r²SCAN+D3(BJ) gives Al2SnSe in I-42d an atomic volume of 27 Å³ per atom.
rVV10 gives Sn6SiO8 in F-43m an atomic volume of 19 Å³ per atom. Experimentally, Sn6SiO8 (P63mc) has a volume of 18.77 Å³/atom (diffraction).
DFT (PBEsol) gives Ag2InGaTe4 in I-4 (at 8 GPa) an atomic volume of 28 Å³ per atom.
DFT (PBEsol) predicts that HfZr3O8 in Pm has an atomic volume of 10 Å³ per atom.
DFT (PBEsol) gives WNb2CN2 in Amm2 an atomic volume of 11 Å³ per atom.
r²SCAN+D3(BJ) gives In2H2IBr3 in P3m1 an atomic volume of 22 Å³ per atom.
DFT-LDA gives BSe in R-3m (remark: doubtful: the cell may not be fully relaxed) an atomic volume of 16 Å³ per atom.
r2SCAN meta-GGA predicts that CoAlCu in I4mm has an atomic volume of 12 Å³ per atom.
PET-OMAD-S (machine-learned potential) gives Cs2Al2N2S in C2/m an atomic volume of 20 Å³ per atom.
DFT-LDA gives 15R-ZnS (uniaxial [1-100] strain of -3%) an atomic volume of 19 Å³ per atom. Measurements on unstrained ZnS (15-layer polytype, R3m) find a volume of 19.85 Å³/atom (diffraction).
HSE06 hybrid DFT predicts that Ni2CuAl3 in Cmmm (pressurized to 20 GPa) has an atomic volume of 11 Å³ per atom.
DFT (PBEsol) predicts that AgAu2TeSe3I in Cm has an atomic volume of 27 Å³ per atom.
r²SCAN+D4 predicts that Sb4O4SeS in Pm has an atomic volume of 22 Å³ per atom.
r2SCAN meta-GGA predicts that WInO4 in P21/c has an atomic volume of 12 Å³ per atom.
rev-vdW-DF2 gives TaS2IBr in P-1 an atomic volume of 27 Å³ per atom.
r2SCAN meta-GGA predicts that Sr2Pd2Au2SiGe3 in C2 has an atomic volume of 20 Å³ per atom.
OFR2 gives YIrSi3 in I4mm an atomic volume of 17 Å³ per atom.
LC-ωPBE predicts that GaBP2 in P-4m2 (at 2 GPa) has an atomic volume of 15 Å³ per atom.
vdW-DF-cx predicts that CsRbMg2P2 in P4mm has an atomic volume of 28 Å³ per atom.
rMS-RPBEl gives V2B in I4/mcm an atomic volume of 11 Å³ per atom.
r2SCAN meta-GGA predicts that Al4P3Sb in Amm2 has an atomic volume of 23 Å³ per atom.
DFT (PBEsol) gives KAlC2O6 in R-3 an atomic volume of 11 Å³ per atom.
TPSS gives Al4Si in I4/m an atomic volume of 16 Å³ per atom.
DFT (PBEsol) gives Zr2TiNbN4 in I4/mmm an atomic volume of 11 Å³ per atom.